DFT results

| crystal | symmetry | case | theory | remark | result | measured |
|---|---|---|---|---|---|---|
| Al3P2Sb | P3m1 | -2.4% uniaxial strain along [11-20], other dimensions held | mBEEF | - | calculated band gap 0.5 eV | - |
| BaPtGa | P4/nmm | - | MACE-MPA-0 (machine-learned potential) | - | energy of formation -0.7 eV per atom | - |
| calcium magnesium selenide CaMgSe2 | #123 | - | r²SCAN | - | lattice constant a 4.053 Å; lattice constant c 5.736 Å; density 3.917 g/cm³; mean distance to the nearest neighbour 2.866 Å; shortest distance from Ca to its first shell of neighbours 2.866 Å; longest distance from Ca to its first shell of neighbours 2.868 Å | - |
| VTl3SeS3 | #160 | - | vdW-DF2 | - | highest zone-centre vibration of the computed cell 432.6 cm⁻¹; energy of mixing from Tl3VS4 and Tl3VSe4 in the I-43m structure -2.235 meV/atom | - |
| GeAs2Te4 | R-3m | -1.2% biaxial strain in the (0001) plane | HSE | - | calculated smallest direct gap 0.576 eV | - |
| Sc2S2Se | #71 | ε_[001] = -1%, uniaxial | r²SCAN | - | lattice constant a 3.774 Å; lattice constant b 5.128 Å; lattice constant c 11.74 Å; density 3.405 g/cm³; mean distance to the nearest neighbour 2.591 Å; shortest distance from Sc to its first shell of neighbours 2.564 Å | - |
| Nb-Mo compound NbMo2 | #63 | at 6 GPa | GGA-PBEsol | without LO-TO splitting | top optical phonon 277 cm⁻¹ | - |
| MoW3S7O | #6 | - | r²SCAN+D3(BJ) | - | mean electron mass 0.63 electron masses | - |
| YSi | Cmcm | on the lattice of LuSi | r²SCAN | - | lowest optical phonon at the zone centre (negative if imaginary) 171.2 cm⁻¹ | - |
| Ti3MoCuNi | I4/mmm | - | CHGNet 0.3.0 (machine-learned potential) | - | volume 15 Å³ per atom | - |
| In2AlAs2Sb | P3m1 | - | DFT-LDA | - | volume 28 Å³ per atom | - |
| Mn5Rh | P-62m | - | HSE | - | volume 11 Å³ per atom | - |
| MgZnSe2 | R3m | -1.5% biaxial strain in the (0001) plane | r²SCAN | - | mean lattice thermal conductivity at 300 K 13.91 W/(m K); lattice thermal conductivity across the c axis at 300 K 14.66 W/(m K); lattice thermal conductivity along the c axis at 300 K 12.41 W/(m K); mean lattice thermal conductivity at 300 K with a single isotope of each element 14.82 W/(m K) | - |
| Hf-Cd compound HfCd | #129 | - | AM05 | - | density of states within about 0.2 eV of the Fermi level 0.558 states/eV per atom | - |
| NbS2 | R-3m | - | GFN1-xTB (tight binding) | without LO-TO splitting | top optical phonon 355 cm⁻¹ | NbS2 (3-layer polytype, R3m): highest zone-centre phonon 450 cm⁻¹ (Raman spectroscopy) |
| calcium lanthanum nitride Ca2LaN2 | #166 | - | SevenNet-0 (machine-learned potential) | doubtful: it includes the strain energy of another functional's geometry | energy of formation -1.1 eV per atom | - |
| Al2NP | Pmm2 | - | GGA-PBEsol | - | lowest optical phonon at the zone centre (negative if imaginary) 101.2 cm⁻¹ | - |
| Be4Se3O | #215 | - | r²SCAN | - | lattice constant a 4.834 Å; density 4.248 g/cm³; mean distance to the nearest neighbour 1.946 Å | - |
| sodium niobium oxide NaNbO2 | #160 | - | GGA-PBEsol | - | static permittivity 11 | - |
| Ir2LaB2N | #139 | ε = +1.6% along [001], all other strain components zero | r²SCAN | - | lowest optical phonon at the zone centre (negative if imaginary) 99.20 cm⁻¹ | - |
| AgZnCl3 | Cmc21 | - | vdW-DF2 | - | energy of formation -1.1 eV per atom | - |
| Nb2MoAu2 | I4/mmm | - | r²SCAN-L | - | energy of formation -0.1 eV per atom | - |
| Ga2ZnGeO6 | #164 | - | rVV10 | - | bulk modulus 86 GPa | - |
| La-Cu compound La2Cu | #140 | - | GGA-PBEsol | - | volume 27 Å³ per atom | - |
| Zr2Hf2CN3 | #156 | - | HSE | - | volume 12 Å³ per atom | - |
| AgBSnO4 | #82 | - | RPA@r²SCAN | - | energy of formation -1.6 eV per atom | - |
| ZrSeTe | #12 | ε_[100] = -0.8%, uniaxial | r²SCAN+rVV10 | - | volume 28 Å³ per atom | - |
| magnesium gallium silicide Mg2GaSi | #38 | ε_[100] = -0.75%, uniaxial | HSE | without LO-TO splitting | top optical phonon 344 cm⁻¹ | - |
| platinum arsenide Pt2As | #139 | - | HSE | doubtful: it includes the strain energy of another functional's geometry | energy of formation -0.3 eV per atom | - |
| magnesium tungsten sulfide MgWS4 | #13 | - | PBE0 | - | calculated smallest direct gap 1.184 eV | - |
| PdNi | R-3m | - | GGA-PBEsol | - | density of states within about 0.4 eV of the Fermi level 1.467 states/eV per atom; spin polarisation near the Fermi level -60.39 %; largest spin moment on one atom 0.843 μB | - |
| hexagonal SnNi3 | - | ε_[1-100] = +1.2%, uniaxial | HSE | - | calculated band gap 0.0 eV | unstrained SnNi3 (P63/mmc): band gap 0 eV (metallic, no gap) |